Computed values

NiCu3 (space group Cmmm)
functional: DFT (PBEsol)
volume: 11.1 A^3/atom

In2GaSeS3 (space group P3m1), at 6 GPa
functional: PBE+D3(BJ)
volume: 22.0 A^3/atom

SiGe (space group C2/c), pressurized to 2 GPa
functional: DFT (PBEsol)
volume: 21.0 A^3/atom

perovskite barium stannate, ε_[110] = -1.5%, uniaxial
functional: PBE+rVV10L
volume: 14.4 A^3/atom
lab value: unstrained BaSnO3 (Pm-3m): volume 13.87 Å³/atom (diffraction)

Al₄InN₅ (space group R-3m)
functional: SevenNet-l3i5 (machine-learned potential)
volume: 9.3 A^3/atom

HfSiS (space group P4/nmm)
functional: DFT (r2SCAN)
volume: 16.6 A^3/atom
lab value: volume 16.52 Å³/atom (diffraction)

Hf₂S₃Se (space group P3m1)
functional: PBE+D3(BJ)
remark: doubtful
volume: 22.3 A^3/atom

8H-ZnS (space group P63mc)
functional: PBE+D3
volume: 19.5 A^3/atom
lab value: volume 19.71 Å³/atom (8-layer polytype, diffraction)

CSi₅ (space group P3m1)
functional: rSCAN
volume: 16.7 A^3/atom

FeReAs (space group P-62m)
functional: DFT (PBE)
volume: 13.2 A^3/atom

GaCsS₂-mC16 (space group C2/c), ε_[010] = +0.5%, uniaxial
functional: PBE+D4
volume: 31.5 A^3/atom
lab value: unstrained GaCsS2 (C2/c): volume 30.83 Å³/atom (diffraction)

Au₃Li₂Cl₆ (space group C2/m), pressurized to 1.5 GPa
functional: MACE-MPA-0 (machine-learned potential)
volume: 22.6 A^3/atom

anti-ThCr2Si2-type BiLa₂O₂
functional: MACE-MPA-0 (machine-learned potential)
volume: 23.6 A^3/atom

Ti₂ZrPb₃O₉ (space group Pmm2), +3% (010) biaxial strain
functional: DFT-LDA
volume: 13.4 A^3/atom

W2MoCrN4 (space group P-3m1), +0.75% uniaxial strain along [11-20]
functional: DFT (PBEsol)
remark: doubtful
volume: 9.5 A^3/atom

anatase (titanium dioxide)
functional: DFT (PBEsol)
volume: 11.3 A^3/atom
lab value: volume 12.01 Å³/atom (diffraction)

GeSiO₄ (space group P2₁), -1.5% (001) biaxial strain
functional: DFT (r2SCAN)
volume: 14.0 A^3/atom

SiO₂ (silica) (space group P1), +0.5% (001) biaxial strain
functional: DFT (PBEsol)
volume: 17.5 A^3/atom
lab value: unstrained SiO2 (P1): volume 14.74 Å³/atom (diffraction)

IrRu (space group P-6m2), -3.6% (0001) biaxial strain
functional: DFT (PBE)
volume: 13.4 A^3/atom

B₂PN (space group P-4m2)
functional: GFN1-xTB (tight binding)
volume: 8.9 A^3/atom

Pb₂ScSbO₆ (space group P4/mmm), pressurized to 6 GPa
functional: CHGNet 0.3.0 (machine-learned potential)
volume: 13.3 A^3/atom

Sn₂ZrBa₃O₉ (space group P-3m1)
functional: DFT (PBE)
volume: 14.7 A^3/atom

SnSiO₄ (space group P-42₁m), +0.75% (001) biaxial strain
functional: MACE-MPA-0 (machine-learned potential)
volume: 10.3 A^3/atom

2H-silicon carbide
functional: SCAN
volume: 10.4 A^3/atom
lab value: volume 10.34 Å³/atom (diffraction)

MgKSb (space group P4/nmm), -2% (001) biaxial strain
functional: PET-OMat-S (machine-learned potential)
volume: 31.8 A^3/atom
lab value: unstrained MgKSb (P4/nmm): volume 31.65 Å³/atom (diffraction)

ZnCd₂SeTe₂ (space group P3m1)
functional: DFT (PBEsol)
volume: 30.1 A^3/atom

SnTiSi₂O₈ (space group Pmmm)
functional: rigid-ion Morse (force field)
volume: 9.8 A^3/atom

AlGa₄InN₆ (space group R3)
functional: r²SCAN+D4
volume: 11.7 A^3/atom

Ga₃Er (space group Pm-3m), pressurized to 15 GPa
functional: MACE-MPA-0 (machine-learned potential)
volume: 16.7 A^3/atom
lab value: Ga3Er (Pm-3m) at ambient pressure: volume 18.67 Å³/atom (diffraction)

Sr2IrVO6 (space group I4/m)
functional: PET-OMAD-S+D3(BJ) (machine-learned potential)
volume: 11.3 A^3/atom

CdHgBe2S4 (space group P3m1), -0.75% uniaxial strain along [0001]
functional: DFT (PBEsol)
volume: 19.2 A^3/atom

Ge2C (space group Imm2)
functional: GFN1-xTB (tight binding)
volume: 16.0 A^3/atom